Simulation summary

With SevenNet-l3i5 (machine-learned potential), we obtain for Nb₃Co₃GeSi₂ in P6̄, no. 174 a bulk modulus K of 208 GPa.
Calculations on In₃AlSb₃As in R3m, no. 160 with DFT-PBE yield a bulk modulus K of 42 GPa.
With PW91, we obtain for rock-salt SnS in Fm3̄m, no. 225 a bulk modulus K of 56 GPa. As measured, SnS (alpha) has a bulk modulus of 36.6 GPa.
Calculations on Ge3C in P3m1 with PET-OMAD-S (machine-learned potential) yield a bulk modulus K of 96 GPa.
With r2SCAN+rVV10, we obtain for Cu in Fm-3m a bulk modulus K of 172 GPa. Measurements on Cu (Fm-3m) find a bulk modulus of 139 GPa (extrapolated to 0 K).
Calculations on PdSi in P63/mmc with PET-OMAD-S (machine-learned potential) yield a bulk modulus K of 158 GPa.
With SevenNet-l3i5 (machine-learned potential), we obtain for Au a bulk modulus K of 139 GPa. As measured, it has a bulk modulus of 165 GPa (typical value).
With revPBE+D3(BJ), we obtain for dhcp Al in P63/mmc a bulk modulus K of 92 GPa. As measured, Al (Fm-3m) has a bulk modulus of 70 GPa.
With SevenNet-0 (machine-learned potential), we obtain for HfTa₅C₆ in C2/m, no. 12 a bulk modulus K of 307 GPa.
With MACE-MPA-0 (machine-learned potential), we obtain for SrSnO₃ in Pm3̄m, no. 221 (using the BaSnO₃ cell parameters) a bulk modulus K of 106 GPa.
With DFT-PBEsol, we obtain for Sr₂ScMnO₅F in Pmmm, no. 47 (remark: not the ground state) a bulk modulus K of 147 GPa.
Calculations on vacancy-ordered double perovskite Cs₂SnI₆ with PET-OMat-S (machine-learned potential) yield a bulk modulus K of 6 GPa.
With PET-OMat-S (machine-learned potential), we obtain for MoCrC₂Se₂ in P2/m, no. 10 a bulk modulus K of 133 GPa.
With MACE-MPA-0+D3(BJ) (machine-learned potential), we obtain for Sb₂Te₂S in R3m, no. 160 a bulk modulus K of 47 GPa.
With DFT-PBEsol, we obtain for AgCuAl in C2/m, no. 12 a bulk modulus K of 127 GPa.
Calculations on hexagonal ZnS with PBE+D3 yield a bulk modulus K of 79 GPa. Experimentally, it has a bulk modulus of 80 GPa (energy-dispersive x-ray diffraction in a diamond anvil cell).